InZnNO [Pmc2₁] by SevenNet-l3i5 (machine-learned potential) → volume 14.3 Å3/atom
Ni₄Pd₄Pt [I4/mmm] by EAM (force field) → volume 13.1 Å3/atom
MgLaIr2Ge2 [P-3m1] by DFT (PBEsol) → volume 18.6 Å3/atom
ZnTeMoO₆ [P2₁2₁2] by r²SCAN+rVV10 → volume 12.9 Å3/atom; vs measured: volume 13.16 Å³/atom (293 K, diffraction)
Cs₂AsPS₆ [Imm2] by DFT (r2SCAN) → volume 32.0 Å3/atom
Zn₄Ir₈TiZrHf₂ [Imm2] by DFT (PBEsol) → volume 14.9 Å3/atom
W₂BaO₆ [P3̄1m] by SOGGA → volume 15.2 Å3/atom
BaAu4As2 [C2/m] by PET-OMat-S (machine-learned potential) → volume 25.2 Å3/atom
Na2PdSe2 [Cmc21] by DFT (r2SCAN) → volume 22.5 Å3/atom
chalcopyrite zinc germanium diarsenide by hybrid DFT (HSE06) → volume 22.7 Å3/atom; vs measured: volume 22.40 Å³/atom (diffraction)
Ni₄S [P4̄2₁c] by PET-OMat-S (machine-learned potential) → volume 11.2 Å3/atom
AlCd₂AgS₄ [I4̄2m] by DFT (PBEsol) → volume 22.6 Å3/atom
Ba2LiCuAs2 [Amm2] by DFT (r2SCAN) → volume 30.5 Å3/atom
BiGa₄Sb₃S₈ [R3̄m] by PET-OMat-S (machine-learned potential) → volume 23.5 Å3/atom
Rh₂Ti [Pnma] by DFT (r2SCAN) → volume 14.2 Å3/atom
Nb₅Ta₂ [R3̄m] by r²SCAN+SOC → volume 18.0 Å3/atom